Computed values

Formula & Space group & Case & Method & Remark & Result & experiment \\
\hline
the gas-phase dissociative ionization e⁻ + BCl2(acac) → BCl2 + acac⁺ (rearranged) + 2 e⁻ & - & acac: acetylacetonato & ωB97M-V//ωB97X-D3(BJ) & not checked against measurements & thermodynamic threshold (T = 0 K) 14.12 eV & - \\
wurtzite GaN with Ge on 18.8% of the cation sites and compensating vacancies on 6.25% of the cation sites & - & stress-free, one quasi-random Ga36Ge9N48 cell, single domain & DFT (LDA) & not checked against measurements & elastic constant C11 324 GPa; elastic constant C12 118 GPa; elastic constant C13 87 GPa; elastic constant C33 357 GPa; elastic constant C44 87 GPa & - \\
gas-phase reaction Ti(NMe2)3(NSi2H6) → Ti(NMe2)3 + NSi2H6 & - & NSi2H6: disilylamido & a collision-limit estimate on CCSD(T)//PBE0-D3(BJ) & not checked against measurements & log₁₀ of the upper-bound high-pressure-limit rate coefficient in s⁻¹ at 200 °C -29.6; log₁₀ of the upper-bound high-pressure-limit rate coefficient in s⁻¹ at 300 °C -21.0; log₁₀ of the upper-bound high-pressure-limit rate coefficient in s⁻¹ at 400 °C -15.0 & - \\
AlN(0001) surface with 3/4 ML NH2 and 1/4 ML NH3 atop Al, after substitution of F for 9.0 NH2 per nm² & - & reaction NH2(surface) + 1/2 F2(g) → F(surface) + 1/2 N2(g) + H2(g), 1.00 nm² cell & rev-vdW-DF2//r2SCAN+rVV10 & not checked against measurements; the polar slab has an unscreened field & average reaction energy from zero to this coverage -3.20 eV & - \\
bare α-Al2O3(0001) & - & ordered monolayer of the amine C8H19N (R-NH2 → RNH2*, R = octyl), 5.11 molecules per nm², 1 per cell & r2SCAN+rVV10 on rev-vdW-DF2 geometries & not checked against measurements & SAM formation energy per molecule vs the unfunctionalized surface and gas-phase precursor (negative if exothermic) -2.14 eV & - \\
a-GaZnO (Ga:Zn = 1:1) & - & Ga atom (neighbours O at 1.78, 1.84 and 1.91 Å; H at 1.67 Å; nearest metal Zn at 2.90 Å; 1.67 Å from the defect) at an O vacancy holding one H (charge -1; as H on metal; the missing O was bonded to 2 Ga and 2 Zn; nearest metals Zn at 1.9 Å, Ga at 2.1 Å, Ga at 2.1 Å, Zn at 2.2 Å and Zn at 3.2 Å) & LAK ΔSCF on r2SCAN geometries & not checked against measurements; a learned potential made the glass; metals trap two of the electrons, and in HSE06 such forms are almost never as stable as charge +1; without the cell's charged background, about 0.2 eV higher per unit of positive charge & core-electron binding energy shift ΔCEBE of Ga 2p from the Ga mean in the defect-free film 0.16 eV & - \\
orthorhombic YCoC2 & Amm2, No. 38 & axes a < b < c & DFT (PBEsol) & - & lattice parameter along the a axis 3.541 Å; unit-cell parameter b 4.469 Å; lattice parameter c 5.895 Å & a = 3.54, b = 4.52, c = 6.03 Å (on the paper's own axes) \\
gas-phase reaction Rh(dmap)3 → Rh(dmap)2 + dmap & - & dmap: 1-dimethylamino-2-propoxo & ωB97M(2)//PBE0-D3(BJ) & not checked against measurements & bond dissociation enthalpy, ΔH_298 223.6 kJ mol⁻¹ & - \\